First-principles data

crystal, space group, case, functional, remark, result, measured
Mo7W5, P2/m, biaxially strained by +2% in the (001) plane, DFT (r2SCAN), doubtful: two programs disagree under PBEsol, imaginary part of the refractive index at 589 nm 3.579; imaginary part of the refractive index at 193 nm 3.350, -
MgSe2, Pnnm, -, CAM-B3LYP, -, calculated minimum direct band gap 5.233 eV, -
AsLaPt2Sb, P4/nmm, -, DFT (r2SCAN), -, heat of formation -1.04 eV/atom, -
Br2HTl, I4/mcm, +1.5% [110]/[001] shear strain, PET-OMat-S (machine-learned potential), -, E_strained − E_unstrained 0.100 meV atom⁻¹; shear stress 0.072 GPa, -
NiO4V, P2/c, at p = 1.5 GPa, DFT (PBEsol), -, DOS within ~0.4 eV of E_F 0.442 states/eV per atom; electron spin polarization in an energy window around E_F 33.34 %; maximum local spin moment 0.581 μB, -
Ag2CuSe4Si, I-42m, -, TPSS, -, calculated energy gap 0.00 eV, -
Fe5MnNi6, Cmmm, -, DFT (PBEsol), -, B_0 192 GPa, -
cadmium metagermanate (CdGeO3), R-3c, -, DFT (PBEsol), -, mean atomic volume 10.4 Å3/atom, CdGeO3 (C2/c): volume = 12.98 Å³/atom (diffraction)
BiIn5Ni2Pd2, P3m1, -, DFT (r2SCAN), -, ρ_calc 9.413 g/cc; average nearest-neighbour interatomic distance 2.709 Å; lattice parameter a 4.521 Å; length of lattice vector c 11.10 Å; average nearest-neighbor distance at the 11-coordinate Pd site 2.872 Å, -
Al2Co3Se6, R3, -, hybrid DFT (HSE06), -, heat of formation -0.87 eV/atom, -
CoGePtSi, Pmc21, -, mBEEF, -, DOS within ~0.2 eV of E_F 0.193 states/eV per atom, -
silicon dioxide (SiO2), I41/amd, -, DFT (PBEsol), -, ρ_calc 3.844 g/cc; average nearest-neighbour interatomic distance 1.766 Å; lattice parameter a 3.501 Å; length of lattice vector c 8.471 Å; shortest Si nearest-neighbor distance 1.766 Å, "SiO2 (amorphous, fused quartz): density = 2200 kg/m³ (298 K)"
Mg3O6Sc2, R3m, same cell size and shape as Mg3Ga2O6, DFT (PBEsol), -, hole effective mass m_h* harmonically averaged over directions 1.261 m₀, -
NBT (NaBiTi2O6), R3, biaxially strained by +2.4% in the (0001) plane, DFT (r2SCAN), -, mean atomic volume 12.2 Å3/atom, -
alpha-O4Sr2V, I4/mmm, biaxially strained by -0.5% in the (100) plane, DFT-LDA, -, DOS within ~0.2 eV of E_F 0.331 states/eV per atom; electron spin polarization in an energy window around E_F 80.36 %; maximum local spin moment 0.670 μB, -
AlGa2Ni6, C2/m, -, PBEsol+DMFT, -, largest long-lived d-shell local moment in the paramagnetic state 0.107 μB; largest instantaneous d-shell moment m_inst 0.985 μB; quasi-particle mass in units of the bare band mass 1.460, -